DFT results

According to r2SCAN, Hg3AgPd4 (Cmmm) (remark: −0.97 eV on another face) has an adsorption energy of S by r2SCAN of -0.66 eV. According to r2SCAN, Mn2GeO6 (Cmmm) has a bulk modulus of 255 GPa. According to r2SCAN, ε-bismuth oxide has a volume of 18.2 Å³/atom. Experiment gives Bi2O3 (Pccn) a volume of 17.62 Å³/atom (293 K, diffraction). At the the study of adsorption in BEEF-vdW (on RPBE's structures) level, the (0001) facet of 1T-tantalum carbosulfide (P-3m1) (slab: large) shows a spread of the adsorption energy of H over BEEF-vdW's ensemble of 0.10 eV. At the r2SCAN level, the (203) facet of Mo4TaSi (P42/mmc) shows a surface energy of 2.70 J/m2. At the r2SCAN+rVV10 level, Si4O5(PO4)2 (P1) shows a magnetic moment of 0.00 μB/atom. According to r2SCAN, ZrSc3N4 (I4/mmm) has a volume of 11.5 Å³/atom. At the r2SCAN level, RhFeTi2 (Fm-3m) shows a density of 7.47 g/cm³, an energy above competing phases of 34 meV/atom, a cohesive energy of 5.39 eV/atom and a states at Fermi level of 0.59 per eV per atom. At the r2SCAN level, the (320) facet of W8Ta3N18 (Amm2) shows a surface energy of 2.39 J/m2. At the r2SCAN level, NaAlO2 (Cm) shows a shear modulus of 46 GPa and a Young's modulus of 118 GPa. At the r2SCAN+U level, CuMnAsO4 (Cmcm) shows a largest atomic moment of 4.27 μB, a magnetisation of 0.00 T and a lead of parallel spins over the best other order of -12.1 meV per magnetic atom. At the r2SCAN level, Ba5LaAu2Sc3O10 (Cmcm) shows a magnetic moment of 0.00 μB/atom. According to r2SCAN, the (21-30) surface of MnAl2Si (P63/mmc) has a work function of 4.43 eV. According to r2SCAN+rVV10, Cs2AsP2 (Fmmm) has a density of 3.69 g/cm³, an energy above competing phases of 14 meV/atom and a cohesive energy of 2.94 eV/atom. At the derived from HSE06, and from a hydrogen-like model (on r2SCAN+rVV10's band mass), and from the study of a defect (r2SCAN+rVV10, against HSE06's band edges) level, Cu_Ge in hexagonal Bi2Ge2Te5 (P-3m1) shows a formation energy of ionised Cu at the valence-band top of 0.58 eV. At the the study of adsorption in HSE06+D4 (starting from r2SCAN+rVV10's structures) level, the (001) facet of AlBa3As3 (Cmce) shows an adsorption energy of O by HSE06+D4 of 0.17 eV. At the r2SCAN level, ThBi2O4S (P2/m) shows a volume of 17.2 Å³/atom. According to r2SCAN, Nb4LaS8 (P63/mmc) has a shear modulus of 41 GPa and a Young's modulus of 103 GPa. At the HSE06 level, RbTaO3 (R3m) shows a formation energy of -2.63 eV/atom. According to r2SCAN+rVV10, Be2CaTe2 (R-3m) has a shear modulus of 34 GPa and a Young's modulus of 81 GPa. According to r2SCAN, MgAl2O4 (Imma) has a formation energy of -3.22 eV/atom. As measured, MgAl2O4 (Fd-3m) has a formation enthalpy of -2310.4 kJ/mol (298 K). At the r2SCANh level, InAuO2 (R-3m) shows a theoretical least direct gap of 2.27 eV, a theoretical band gap with spin-orbit coupling of 0.91 eV, a density of 9.76 g/cm³ and an energy above competing phases of 16 meV/atom. According to GW (G0W0@r2SCAN), spinel CdLu2Se4 (start: r²SCAN) has a theoretical band gap of 2.02 eV. At the HSE06 level, langasite-type Ba3Zn3TeO14P2 shows a theoretical band gap of 5.05 eV. According to r2SCAN, NbO5As (Pnma) has a shear modulus of 41 GPa and a Young's modulus of 110 GPa. According to r2SCAN+rVV10, BiBa2CsI2 (P-3m1) has a bulk modulus of 18 GPa. At the HSE06 level, NiAl2S3 (Cmc21) shows a theoretical band gap of 1.37 eV. At the r2SCAN level, LiCu4Mg5S5O20F5 (P-1) shows a density of 3.44 g/cm³, an energy above competing phases of 70 meV/atom and a cohesive energy of 4.54 eV/atom. At the r2SCAN level, the (22-41) facet of Ti3O (P6/mmm) shows a surface energy of 2.22 J/m2. According to r2SCAN+rVV10, MgCa2Te3 (P63/mmc) has a bulk modulus of 45 GPa. According to r2SCAN, the (210) facet of BeGeAs2 (Pna21) (remark: may be polar) has a surface energy of 0.87 J/m2. According to r2SCAN, ordered Mg0.5Zn0.5Al2O4 (R-3m) has a density of 4.10 g/cm³ and a cohesive energy of 5.95 eV/atom.